First-principles data

HSE06 predicts that Cu₂BeS₂ (C222, no. 21) has a volume of 16.2 Å³ per atom.

PBE gives Ta₄AlGe (F222, no. 22) a volume of 17.1 Å³ per atom.

r2SCAN+D3 predicts that NaSbTe2 (R-3m) has a volume of 30.8 Å³ per atom.

r2SCAN gives V2TcSi (P4122) a volume of 12.9 Å³ per atom.

r2SCAN predicts that LaAuSn (P-62m) has a volume of 25.9 Å³ per atom.

PBEsol gives TcMnIr₂ (Pmma, no. 51) a volume of 13.3 Å³ per atom.

r2SCANh predicts that TlBa₂TaO₆ (Fm-3m, no. 225) has a volume of 14.8 Å³ per atom.

r2SCAN+rVV10 gives spinel Li₂MnCl₄ a volume of 20.1 Å³ per atom.

PBEsol predicts that ScZr2CS2 (P63mc) has a volume of 15.7 Å³ per atom.

PBE predicts that CuBe₃ (R3m, no. 160) has a volume of 8.8 Å³ per atom.

r2SCAN+rVV10 gives TlLuSn₂S₄ (Cmmm, no. 65) a volume of 24.4 Å³ per atom.

PBE predicts that EuV₂As₂ (I4/mmm, no. 139) has a volume of 18.9 Å³ per atom.

r2SCAN predicts that TmCrO₃ (Pnma, no. 62) has a volume of 10.6 Å³ per atom.

r2SCAN gives Mg₂MnH₇ (P-42₁m, no. 113) a volume of 7.3 Å³ per atom.

PBE predicts that Pd3Ga (Pnma) has a volume of 15.2 Å³ per atom.

r2SCAN predicts that RaN₆ (P-1, no. 2) has a volume of 16.0 Å³ per atom.

HSEsol gives Li₂CaGeSe₄ (I-4, no. 82) a volume of 26.1 Å³ per atom.

r2SCAN+U predicts that Rb₂MnCl₂F₄ (I4/mmm, no. 139) has a volume of 20.0 Å³ per atom.

r2SCAN predicts that rhombohedral GdOF has a volume of 13.8 Å³ per atom.

PBE gives Y₃Pt₄Al₄ (Immm, no. 71) a volume of 19.2 Å³ per atom.

r2SCAN predicts that CaMgZnN₂ (P3m1, no. 156) has a volume of 12.6 Å³ per atom.

r2SCAN predicts that K5Na7O6 (P1) has a volume of 17.4 Å³ per atom.

r2SCAN+U+rVV10 predicts that Sr3Fe3O8 (C2/m) has a volume of 12.5 Å³ per atom.

r2SCAN predicts that ScTi₃S₆ (Cmc2₁, no. 36) has a volume of 19.1 Å³ per atom.

r2SCAN+rVV10 gives Rb₂Pb₃O₇ (C2, no. 5) a volume of 15.8 Å³ per atom.

r2SCANh gives K₄TiMn₂As₄ (I-42m, no. 121) a volume of 27.6 Å³ per atom.

PBEsol predicts that LuY₂Co (Pnma, no. 62) has a volume of 23.9 Å³ per atom.

r2SCAN+rVV10 predicts that Tl2HfI6 (P21/c) has a volume of 39.3 Å³ per atom.

r2SCAN predicts that ScMgSi (P-62m, no. 189) has a volume of 19.1 Å³ per atom.

r2SCAN gives LaNiSi₃ (I4mm, no. 107) a volume of 16.9 Å³ per atom.

As measured, Ba3P14 (P21/c) has a volume of 24.94 Å³/atom (diffraction). r2SCAN+rVV10 gives Ba₃P₁₄ (C2, no. 5) a volume of 25.9 Å³ per atom.

In experiments on KBiO2 (C2/c), the volume is 18.92 Å³/atom (diffraction). r2SCAN+rVV10 predicts that KBiO2 (Fdd2) has a volume of 18.2 Å³ per atom.